Simulation summary

Q: What does an optimally tuned hybrid with spin-orbit coupling give for wurtzite CdSe (P63mc) (on the r2SCAN+rVV10 structure)?
A: The computed E_g (direct) is 1.92 eV.
Experiment gives CdSe (P63mc) a band gap of 1.8 eV (295 K).

Task: estimate the rVV10 result for AlB2-type ScB2.
Answer: elastic stiffness constant C33 369 GPa, elastic stiffness constant C44 180 GPa and elastic stiffness constant C66 220 GPa

Q: What does HSE06 give for CsSbSe2 (#14) (r2SCAN+rVV10 optimized structure)?
A: The computed E_g (direct) is 2.19 eV.

Task: estimate the OFR2 result for half-Heusler ErPdBi.
Answer: elastic stiffness constant C33 147 GPa, elastic stiffness constant C44 45.7 GPa and elastic stiffness constant C66 45.7 GPa

Q: What does B3LYP give for scheelite SrWO4 (I41/a) (remark: without LO-TO splitting)?
A: The highest Γ-point phonon frequency is 933 cm⁻¹.
In experiments on SrWO4 (I41/a), the highest zone-centre phonon is 921 cm⁻¹ (room-temperature Raman scattering).

Task: estimate the LDA, Reuss's bound, as under hydrostatic pressure result for 1T-VSe2.
Answer: K_0 42 GPa
Measurements on it find a bulk modulus of 46.5 GPa (1T trigonal, 300 K, high-pressure powder x-ray diffraction).

Q: What does rev-vdW-DF2 give for V6O13 (C2/m)?
A: The E_f is -2.50 eV atom⁻¹.
Experimentally, it has a formation enthalpy of -1062 kcal/mol (298 K).

Q: What does RPBE give for BaGa2Si2O8 (#15)?
A: The static k value is 9.1.
Measurements on BaGa2Si2O8 (phase not stated) find a static permittivity of 7.6 (ceramic, at microwave frequency).

Task: estimate the an optimally tuned hybrid with spin-orbit coupling result for 1:2 ordered perovskite Ba3MgTa2O9 (structure relaxed at the r²SCAN level).
Answer: computed VBM–CBM gap 5.48 eV

Q: What does revPBE+D3 give for CeB6 (Pm-3m)?
A: The mean atomic volume is 9.7 Å³ per atom.
In experiments on CeB6 (Pm-3m), the volume is 10.16 Å³/atom (338 K, diffraction).

Q: What does r²SCAN give for alpha-Gd?
A: The local spin moment on Gd is 7.59 μ_B.
In the lab, Gd (P63/mmc) shows an ordered moment of 6.44 μB (single crystal, for Gd, local 4f moment by spin density integration, below saturation at unstated measurement temperature, excludes conduction electron polarization, polarized neutron diffraction).

Task: estimate the optB88-vdW result for CdCl2-type NiCl2.
Answer: a-axis lattice constant 3.477 Å and c lattice constant 16.999 Å
Experiment gives it a = 3.465, c = 17.304 Å (single crystal, single-crystal X-ray diffraction).

Q: What does PBEsol give for GdPt (Pnma)?
A: The net spin moment is 3.57 Bohr magnetons per atom.
When it is measured, the net moment is 3.35 μB/atom (at 4.2 K, from the spontaneous magnetisation).

Q: What does G0W0 from r²SCAN give for In2BP3O12 (#176) (structure relaxed at the r²SCAN level)?
A: The computed VBM–CBM gap is 7.51 eV.

Q: What does AM05 give for BaMn2P2 (#139)?
A: The E_f is -0.81 eV atom⁻¹.

Q: What does r²SCAN give for rutile MnF2 (P42/mnm)?
A: The cohesive energy E_coh is 4.55 eV atom⁻¹.
Measurements on it find a cohesive energy of 294.8 kcal/mol.

Task: estimate the OFR2 result for Th3Si2 (#127).
Answer: a-axis lattice constant 7.800 Å and c lattice constant 4.119 Å
When it is measured, a = 7.841, c = 4.166 Å (tetragonal).

Q: What does LDA give for MgTa2O6 (P42/mnm)?
A: The E_f is -3.20 eV atom⁻¹.

Q: What does r²SCANh give for bismuthinite (Bi2S3) (remark: of the electrons alone, at long wavelengths)?
A: The RI is 3.19 and the linear birefringence is 0.639.

Task: estimate the LDA result for KCu3S2 (#12).
Answer: E_f -0.53 eV atom⁻¹

Q: What does vdW-DF3-opt2 give for rock-salt SrSe?
A: The E_f is -2.14 eV atom⁻¹.
When it is measured, the formation enthalpy is -385.8 kJ/mol (298 K).

Task: estimate the rVV10 result for 1T-NiTe2.
Answer: a-axis lattice constant 3.935 Å and c lattice constant 5.407 Å
In the lab, it shows a = 3.869, c = 5.308 Å (melonite, cadmium iodide type).

Q: What does HSE06 give for Ba3P3O10Cl (#29)?
A: The mean atomic volume is 16.9 Å³ per atom.
When Ba3P3O10Cl (Pca21) is measured, the volume is 16.64 Å³/atom (293 K, diffraction).

Task: estimate the HSEsol result for BaZnP2O7 (#2).
Answer: mean atomic volume 12.8 Å³ per atom
Experimentally, BaZnP2O7 (P-1) has a volume of 13.01 Å³/atom (diffraction).

Task: estimate the HSE06 result for skutterudite RhSb3.
Answer: computed VBM–CBM gap 0.17 eV

Task: estimate the optB86b-vdW result for Cs2W3O9(TeO3) (#173).
Answer: K_0 59 GPa

Task: estimate the vdW-DF2 result for KEuPSe4 (#11).
Answer: a-axis lattice constant 7.166 Å, cell length b 7.136 Å, c lattice constant 9.108 Å and unit-cell angle β 107.02 degrees
Experimentally, it has a = 6.847, b = 6.952, c = 9.044 Å (crystal structure refinement, on the paper's own axes).

Q: What does PBE+D3, Reuss's bound, as under hydrostatic pressure give for brucite Mg(OH)2 (P-3m1)?
A: The K_0 is 50 GPa.
Experimentally, Mg(OH)2 (P-3m1) has a bulk modulus of 39.6 GPa (brucite (CdI2-type, trigonal), 300 K, synchrotron powder X-ray diffraction under pressure).

Task: estimate the HSE06 result for chalcopyrite AgGaTe2 (remark: without LO-TO splitting).
Answer: highest Γ-point phonon frequency 204 cm⁻¹

Q: What does PBE give for rock-salt PbTe?
A: The zone-center TO phonon frequency is 24.3 cm⁻¹.
Experiment gives PbTe (Fm-3m) a zone-centre TO phonon of 1 THz (neutron scattering).

Task: estimate the BLYP result for LiBa4Ta3O12 (#186).
Answer: a-axis lattice constant 5.907 Å and c lattice constant 19.535 Å
In experiments on it, a = 5.802, c = 19.085 Å (8H perovskite).

Task: estimate the HSEsol result for inyoite (CaB3O3(OH)5·4H2O).
Answer: E_f -1.69 eV atom⁻¹